According to PBEsol, Fr2MoCuI6 (space group Fm-3m, No. 225) (P = 1.5 GPa) (remark: not the ground state; without LO-TO splitting) has a highest optical phonon frequency at Γ of 180 cm⁻¹. According to r2SCAN, MgHg2ZnSe4 (space group R3m, No. 160) (uniaxial strain ε = +2.4% along [0001]) has an average lateral strain of -0.726 %. At the HSE06 level, BaAg2InSn (space group I-4m2, No. 119) shows a DOS within ~0.2 eV of EF of 0.485 states/eV per atom. According to evGW0@r2SCAN, RbTlPdF3Br (space group Pm, No. 6) (-2% (001) biaxial strain) has a calculated energy gap of 4.53 eV. According to r2SCAN, CaZn3S2Se2 (space group R3m) has an orientationally averaged effective hole mass (harmonic average) of 0.667 mₑ. At the HSE03 level, MgSc2In (space group Fm-3m, No. 225) shows a DOS within ~0.2 eV of EF of 0.627 states/eV per atom and a mean Fermi velocity ⟨vF⟩ of 3.524 10⁵ m/s. According to PBEsol, Hf2Ta3Rh (space group R-3m, No. 166) has a basal-plane ρλ of 24.12 10⁻¹⁶ Ω m², a ρ0λ along c of 14.86 10⁻¹⁶ Ω m², a Poisson's ratio (Voigt–Reuss–Hill average) of 0.318, a speed of sound (longitudinal, polycrystalline) of 4.411 km s⁻¹, an isotropic aggregate VS of 2.279 km s⁻¹ and an elastic Debye temperature θD of 286.9 K. According to vdW-DF2, BaSiTeO6 (space group P-6c2, No. 188) has a ΔEf of -2.23 eV per atom. According to HSE06+D3(BJ), NbTe2Br2 (space group P-1, No. 2) (in the NbSe2Br2 lattice) has a calculated energy gap of 0.79 eV. At the PBEsol level, BaSiF6 (barium silicofluoride) (space group Fm-3m, No. 225) (+3% (001) biaxial strain) shows an atomic volume of 20.5 Å3/atom. In the lab, unstrained BaSiF6 (R-3m) shows a volume of 13.08 Å³/atom (diffraction). According to vdW-DF3-opt1, monoclinic Cu2SiS3 (uniaxial strain ε = +3.6% along [001]) has an atomic volume of 17.5 Å3/atom. At the TASK level, CrCdAlF6 (space group P312, No. 149) shows a total magnetic moment per atom of 0.33 μ_B/atom.